Computed values

Crystal; Symmetry; Theory; Average volume per atom [A^3/atom]; experimental value
FeMn; Pm-3m, No. 221; MEAM (force field); 12.0; -
Hf2Zr3C2N3; Immm, No. 71; PET-MAD-S 1.6 (machine-learned potential); 12.3; -
rutile VO2; P42/mnm; PBEsol; 9.6; volume 9.77 Å³/atom (diffraction)
ordered CdGe0.5Si0.5O3; P21/c, No. 14; PBEsol; 9.8; -
TaP4; P4/mmm, No. 123; PBEsol; 16.3; -
ordered In0.5Ga0.5As0.5Sb0.5; R3m, No. 160; PET-OMAD-S (machine-learned potential); 28.6; -
Sr2NbTiO6; P4/mmm, No. 123; PBEsol; 12.4; -
CaGa2As2; R-3m; PBE; 23.7; -
Al3BAs4; P-43m; PBE; 21.0; -
Al2BN3; Cmc21; MACE-MPA-0 (machine-learned potential); 8.8; -
ordered BaZr0.5Hf0.5O3; P4/mmm, No. 123; PBE; 15.0; -
ordered Cd0.5Zn0.5S; P3m1, No. 156; PET-OMat-S (machine-learned potential); 23.1; -
monoclinic Cr3Se4; C2/m; PBE; 20.0; -
GaN; C2/m, No. 12; r2SCAN; 12.0; GaN (P63mc): volume 11.52 Å³/atom (diffraction)
AgMg2GaSe4; Pmn21, No. 31; r2SCAN; 25.6; -
PdNiSi2; Pmc21; PBEsol; 13.2; -
NaLi2Sc3N3Cl3; Cm, No. 8; r2SCAN; 14.9; -
HfNbC2; P4/mmm, No. 123; r2SCAN; 11.8; -
Cd2ZnSeTe2; Imm2, No. 44; r2SCAN; 30.7; -
NbW3C4; Pm-3m, No. 221; PBEsol; 10.4; -
TiSn2SiO8; P3m1, No. 156; PBEsol; 24.3; -
Mg2Zn4SSe5; P3m1; r2SCAN+rVV10; 23.0; -
beta-InGaO3; -; PBEsol; 12.4; InGaO3 (P63/mmc): volume 11.42 Å³/atom (diffraction)
Be3ZnO4; Amm2, No. 38; PBE; 8.6; -